First-principles data

When InScN2 (P4/mmm) is calculated with revPBE, the bulk modulus K is 164 GPa.
When Cd1 O1 (P4$_{2}$/mnm) is calculated with PBE+D3(BJ), the bulk modulus K is 82 GPa. Experiment gives Cd1 O1 (monteponite, Fm-3m) a bulk modulus of 148 GPa (isothermal).
We ran SevenNet-0 (machine-learned potential) on Ge1 O4 Zr1 (P4/nbm) and found that its bulk modulus K is 223 GPa. Measurements on Ge1 O4 Zr1 (I41/a) find a bulk modulus of 238 GPa (high-pressure angle-dispersive powder X-ray diffraction).
When ordered CuInS$_{1.5}$Se$_{0.5}$ (C2) is calculated with PET-MAD-S 1.6+D3(BJ) (machine-learned potential), the bulk modulus K is 70 GPa.
When Ga2 O5 Zn2 (P6$_{3}$/mmc) is calculated with SevenNet-0 (machine-learned potential), the bulk modulus K is 156 GPa.
When In1 N6 Sc4 Y1 (C2) is calculated with SevenNet-l3i5 (machine-learned potential), the bulk modulus K is 180 GPa.
We ran PET-MAD-S 1.6 (machine-learned potential) on Co2 Ni1 O4 Pb1 (P2/m) and found that its bulk modulus K is 190 GPa.
When La1 Lu3 S4 (Pm$\bar{3}$m) is calculated with SevenNet-0 (machine-learned potential), the bulk modulus K is 99 GPa.
When C5 Si4 Ti1 (R3m) is calculated with GFN1-xTB (tight binding), the bulk modulus K is 192 GPa.
When rutile TiO$_{2}$ (P4$_{2}$/mnm) is calculated with PET-MAD-S 1.6 (machine-learned potential), the bulk modulus K is 217 GPa. As measured, it has a bulk modulus of 215.5 GPa (rutile, adiabatic, ultrasonic).
When BiInN2 (R-3m) is calculated with DFT-PBE, the bulk modulus K is 137 GPa.
We ran PET-OMat-S+D3(BJ) (machine-learned potential) on ordered GaTe$_{0.5}$Se$_{0.5}$ (P$\bar{6}$m2) and found that its bulk modulus K is 29 GPa.
We ran PET-OMat-S (machine-learned potential) on Ba1 Fe2 O6 Ti1 (R3) and found that its bulk modulus K is 136 GPa.
We ran SevenNet-l3i5 (machine-learned potential) on LaVO2S (P4/mmm) and found that its bulk modulus K is 154 GPa.
When Ge1 Hf1 O8 Pb1 Si1 (P2) is calculated with MACE-MPA-0 (machine-learned potential), the bulk modulus K is 186 GPa.
We ran DFT-r2SCAN on Ba1 Bi1 Cl1 Sr1 (P4/mmm) and found that its bulk modulus K is 29 GPa.
We ran GFN1-xTB (tight binding) on As1 Ga1 In3 N3 (Amm2) and found that its bulk modulus K is 73 GPa.
When zinc-blende GaSb (F$\bar{4}$3m) is calculated with PBE+D3(BJ), the bulk modulus K is 50 GPa. In experiments on it, the bulk modulus is 56.35 GPa (zincblende, single crystal, 300 K).
When Au1 Bi1 Sn2 (P$\bar{3}$m1) is calculated with PET-MAD-S 1.6 (machine-learned potential), the bulk modulus K is 65 GPa.
We ran SevenNet-l3i5+D3(BJ) (machine-learned potential) on Cd1 O3 Sn1 (R32) and found that its bulk modulus K is 145 GPa. Experimentally, Cd1 O3 Sn1 (phase not stated) has a bulk modulus of 185 GPa.
We ran DFT-PBEsol on 2H-AlP and found that its bulk modulus K is 87 GPa. In the lab, AlP (F-43m) shows a bulk modulus of 95 GPa.
When C1 Co1 Mn1 S1 (Pmn2$_{1}$) is calculated with MACE-MPA-0 (machine-learned potential) (remark: doubtful: it relaxed to a cell whose proportions differ from the given one's by over 8%), the bulk modulus K is 111 GPa.
When Ge1 Mo1 O4 (Cmmm) is calculated with SevenNet-0 (machine-learned potential) (remark: doubtful: it relaxed to a cell whose proportions differ from the given one's by over 8%), the bulk modulus K is 204 GPa.
We ran PET-MAD-S 1.6 (machine-learned potential) on Nb3 W2 (Fmmm) and found that its bulk modulus K is 150 GPa.
We ran PET-OMAD-S (machine-learned potential) on Cd1 Cl6 Cs2 Sn1 (P4/mmm) and found that its bulk modulus K is 28 GPa.
We ran DFT-r2SCAN on Cl2 K1 Tl1 (P$\bar{3}$m1) and found that its bulk modulus K is 21 GPa.
When Li2 Nb1 O6 V1 (P4/m) is calculated with SevenNet-l3i5 (machine-learned potential), the bulk modulus K is 142 GPa.
We ran PET-OMAD-S (machine-learned potential) on RhAuGe2 (Pmn21) and found that its bulk modulus K is 142 GPa.
We ran MEAM (force field) on Co2 Fe1 Mn1 (P4/mmm) and found that its bulk modulus K is 194 GPa.
We ran MACE-MPA-0 (machine-learned potential) on Ge4 Hf4 Ni1 Pt3 (R3m) and found that its bulk modulus K is 163 GPa.
When GeCO4 (F-43m) is calculated with PBE+U, the bulk modulus K is 150 GPa.
When YIn4N5 (I4/m) is calculated with DFT-PBEsol, the bulk modulus K is 173 GPa.